1. Al2Zn2CdO6 (R3m): SevenNet-0 (machine-learned potential) (remark: without LO-TO splitting) ω_max(Γ) 664 cm^-1
2. RbLiTi4O8 (F-43m): MACE-MPA-0 (machine-learned potential) (remark: without LO-TO splitting) ω_max(Γ) 720 cm^-1
3. Ti2GeO6 (C2): vdW-DF2 (remark: without LO-TO splitting) ω_max(Γ) 887 cm^-1
4. Al4GaP4As (R3m), 2 GPa: r²SCAN (remark: without LO-TO splitting) ω_max(Γ) 488 cm^-1
5. InBSb2 (P-4m2): GGA-PBE (remark: without LO-TO splitting) ω_max(Γ) 474 cm^-1
6. SnHf2GeO8 (Immm), 2.5 GPa: GGA-PBEsol (remark: without LO-TO splitting) ω_max(Γ) 792 cm^-1
7. Cd2Cl3Br (P-6m2): GGA-PBEsol (remark: without LO-TO splitting) ω_max(Γ) 298 cm^-1
8. Cd4TeS3 (P-43m), +0.8% uniaxial strain along [111]: Stillinger-Weber (force field) (remark: without LO-TO splitting) ω_max(Γ) 365 cm^-1
9. InAl2BSb4 (P3m1): PET-MAD-S 1.6 (machine-learned potential) (remark: without LO-TO splitting) ω_max(Γ) 518 cm^-1
10. NaSr2NbS6 (Fm-3m): SevenNet-l3i5 (machine-learned potential) (remark: without LO-TO splitting) ω_max(Γ) 399 cm^-1
11. HgCdBr4 (P-4m2): PBE+D3 (remark: without LO-TO splitting) ω_max(Γ) 195 cm^-1
12. SnCSi2O8 (C2): SevenNet-0 (machine-learned potential) (remark: without LO-TO splitting) ω_max(Γ) 1125 cm^-1
13. magnesium iodide, sheet, uniaxially strained in-plane by -0.8%, normal to a shortest lattice vector: GGA-PBEsol (remark: without LO-TO splitting) ω_max(Γ) 293 cm^-1
14. B4N3As (P-6m2): MACE-MPA-0+D3(BJ) (machine-learned potential) (remark: without LO-TO splitting) ω_max(Γ) 1560 cm^-1
15. AlGaIn2O6 (R3): MACE-MPA-0 (machine-learned potential) (remark: without LO-TO splitting) ω_max(Γ) 628 cm^-1
16. NbMoWO9 (P4mm): SevenNet-0 (machine-learned potential) (remark: without LO-TO splitting) ω_max(Γ) 888 cm^-1
17. Al2TeSe (R3m): PBE+D3(BJ) (remark: without LO-TO splitting) ω_max(Γ) 446 cm^-1
18. wurtzite silver(I) bromide (P63mc): GGA-PBEsol (remark: without LO-TO splitting) ω_max(Γ) 147 cm^-1; vs observed: AgBr (Fm-3m): highest zone-centre phonon 85 cm⁻¹ (25 K, far-infrared reflection)
19. ZnSnP2 (P-4m2): r2SCAN+SOC (remark: without LO-TO splitting) ω_max(Γ) 336 cm^-1
20. Ti2N2FBr (Pmm2): PBE+D3(BJ) (remark: without LO-TO splitting) ω_max(Γ) 639 cm^-1
21. In2TeSe, sheet, -2% uniaxial strain in its plane, at right angles to a shortest lattice vector: SevenNet-l3i5 (machine-learned potential) (remark: without LO-TO splitting) ω_max(Γ) 195 cm^-1
22. Ge2Si5C5 (P3m1): GFN1-xTB (tight binding) (remark: doubtful: it relaxed to a cell whose proportions differ from the given one's by over 8%; without LO-TO splitting) ω_max(Γ) 994 cm^-1
23. AlCu6Ni (R-3m): EAM (force field) (remark: without LO-TO splitting) ω_max(Γ) 278 cm^-1
24. B2 GaCo: r²SCAN (remark: without LO-TO splitting) ω_max(Γ) 244 cm^-1
25. zinc silicon nitride (R-3m): GGA-PBEsol (remark: without LO-TO splitting) ω_max(Γ) 722 cm^-1
26. Bi2Mg2Yb (P-3m1), +2.4% equibiaxial strain in (0001), other strain components zero: SevenNet-0 (machine-learned potential) (remark: without LO-TO splitting) ω_max(Γ) 169 cm^-1
27. ZnHgSeTe (R3m), -3% [0001] uniaxial strain, lateral dimensions fixed: Stillinger-Weber (force field) (remark: without LO-TO splitting) ω_max(Γ) 298 cm^-1
28. GaIn4NAs4 (I4mm): LDA (remark: without LO-TO splitting) ω_max(Γ) 572 cm^-1
29. MgZr3 (Pm-3n): GGA-PBEsol (remark: without LO-TO splitting) ω_max(Γ) 262 cm^-1
30. Hg2Zn2Se2TeS (P3m1): GGA-PBEsol (remark: without LO-TO splitting) ω_max(Γ) 299 cm^-1
31. Ta3VS10 (Pmm2): PET-MAD-S 1.6 (machine-learned potential) (remark: without LO-TO splitting) ω_max(Γ) 454 cm^-1
32. zinc(II) oxide: PBEsol+D3(BJ) (remark: without LO-TO splitting) ω_max(Γ) 545 cm^-1; vs observed: highest zone-centre phonon 551.7 cm⁻¹ (single crystal, 10 K, inelastic neutron scattering)